Sr2Sb2O7 weberite by DD-RSH-CAM -> computed minimum direct band gap 5.515 eV
NaLaOsH6 (F-43m, #216) by DD-RSH-CAM -> computed minimum direct band gap 4.829 eV
CsRbH2S2 (Pm, #6), +0.75% biaxial strain in the (100) plane by HSE06 -> computed minimum direct band gap 4.120 eV
Cd5SSeTe3 (R3m, #160) by optB88-vdW (remark: doubtful: the gap is so narrow that the bands may be crossed or inverted) -> computed minimum direct band gap 0.018 eV
B5N2P2As (I-4m2, #119) by r²SCAN -> computed minimum direct band gap 0.479 eV
ZnAl2SnN4 (I-4, #82), on the lattice of ZnGa2SnN4 by PBEsol -> computed minimum direct band gap 1.510 eV
RbMgSbI6 (P312, #149), at 8 GPa by GLLB-SC -> computed minimum direct band gap 3.286 eV
MgIn2HfO6 (R3), -1.5% uniaxial strain along [11-20] by HSEsol -> computed minimum direct band gap 4.163 eV
Ge2Si (I-4m2, #119), +3% shear strain between [001] and [110] by B1WC -> computed minimum direct band gap 1.042 eV
Sc2InAlN4 (R-3m), +1% uniaxial strain along [0001] by HSE06 -> computed minimum direct band gap 3.372 eV
GeSi11 (P3m1, #156) by HISS -> computed minimum direct band gap 1.910 eV
Zn5S2Se3 (Imm2, #44), +1.2% uniaxial strain along [010] by r2SCAN50 -> computed minimum direct band gap 5.238 eV; vs experimental value: ZnS0.4Se0.6 (alloy, F-43m): band gap 2.83 eV (film, optical transmittance)